According to PW91, a 2D sheet of ordered PtSe0.5S1.5 has a computed band gap of 1.6 eV.
At the PET-OMAD-S (machine-learned potential) level, the (010) surface plane of platinum palladium silicide PtPdSi2 (P21/m) (3.6 Å film) shows a surface energy of 1.4 J/m2.
At the PBE level, monoclinic Cr3Se4 shows a volume of 20 Å³/atom.
At the HSEsol level, the (0001) surface plane of alpha-quartz GeO2 (11.4 Å film) shows a computed smallest direct gap of 5.702 eV. Measurements on bulk GeO2 (hexagonal, quartz type, P3121) find a band gap of 6.6 eV.
According to PBEsol, the neutral V_As defect in wurtzite GaAs (P63mc) (36-atom cell, As-rich) has a defect formation energy of 3.1 eV.
According to PBEsol, the (11-20) surface plane of iron cobalt silicide FeCoSi4 (R-3m) (5.6 Å film) (remark: doubtful) has a work function of 4.9 eV.
At the AM05 level, the (101) surface plane of niobium nickel silicide NbNiSi (P42/mmc) (13.2 Å film) shows a work function of 3.1 eV.
According to PBEsol, the (100) surface plane of potassium magnesium chloride K2MgCl4 (I4/mmm) (9.8 Å film) has an electron affinity of 1.8 eV.
At the PBE+D3 level, the (11-20) surface plane of BeSiP2 (R3m) (7.2 Å film) shows an electron affinity of 4.8 eV.
At the PBE level, the (100) surface plane of hafnium oxide HfO2 (P42/nmc) (10.7 Å film) shows an ionization energy of 5.7 eV.
According to PW91, the (11-20) surface plane of GeSi5 (P3m1) (7.8 Å film, hydrogen-capped) has an ionization energy of 4.8 eV.
According to r2SCAN, AgInTe2 (I-42d) has an elastic constant C44 of 20.20 GPa, a Poisson's ratio (Hill average) of 0.345, a longitudinal speed of sound in a polycrystal of 3.228 km/s, a transverse speed of sound in a polycrystal of 1.569 km/s and an elastic Debye temperature of 161.9 K. When AgInTe2 (I-42d) is measured, the longitudinal speed of sound is 3.159 km/s (diamond-like, ceramic, ultrasonic resonance interference), the transverse speed of sound is 1.504 km/s (polycrystal, 295 K, ultrasonic pulse-echo) and the Debye temperature is 155.9 K (extrapolated to 0 K).
At the PBE level, nitratine (NaNO3) (R-3c) shows a lattice constant a of 5.163 Å, a lattice constant c of 17.04 Å, a density of 2.153 g/cm³, a mean distance to the nearest neighbour of 1.503 Å and a mean distance from Na to its 6 nearest neighbours of 2.442 Å. In experiments on it, a = 5.07, c = 16.822 Å and the density is 2.29 g/cm³ (nitratite).
At the r2SCAN+D3(BJ)-ATM+SOC level, the Bi_Sn defect in tin platinum sulfide SnPtS4 (P-3m1) (under +2% of biaxial strain in the (0001) plane, 1 in 4) shows a substitution energy of 1.8 eV.
At the vdW-DF-C09 level, the potassium palladium oxide KPd2O3 (R-3m) (remark: doubtful) shows a computed widest gap near the Fermi level of 0.320 eV.
At the PBE level, the (001) surface of α-cristobalite SiO2 (P41212) (5.1 Å film) (remark: doubtful: it includes the strain energy of another functional's geometry) shows a surface energy of 2.0 J/m2. In experiments on SiO2 (amorphous), the mean surface energy is 0.259 J/m² (296 K, heat of solution).
At the PBE level, the magnesium zinc sulfide MgZn2S3 (P3m1) shows a computed widest gap near the Fermi level of 2.345 eV and a computed gap between filled and empty levels of 2.345 eV.
According to PBE, ordered In0.5Ga0.25Al0.25Sb (Cm) has an energy of formation of -0.1 eV/atom.
At the LDA level, the (010) surface plane of indium iodide InI (Cmcm) (12.4 Å film) shows an ionization energy of 4.7 eV.
At the LDA level, BiAsSe2Te (R3m) shows a hole mass (harmonic mean over directions) of 0.164 m_e.
At the PBE level, the (11-20) surface plane of Ti2PBr (P-6m2) (10.1 Å film) shows a surface energy of 1.1 J/m2.
According to PBE, the (001) surface plane of cobalt boride CoB (Pnma) (5.9 Å film) has a surface energy of 3.0 J/m2.
At the r2SCAN level, ordered Cs0.5Rb0.5GeCl3 (Pm) (remark: doubtful) shows a hole mass (harmonic mean over directions) of 2.441 m_e.
At the PBE level, the (101) surface of CuO (P42/mmc) (12.8 Å film) shows a mean distance to the nearest neighbour of 1.907 Å, a distance between the film's outermost nuclei of 11.28 Å and a shortest distance between two atoms of 1.841 Å.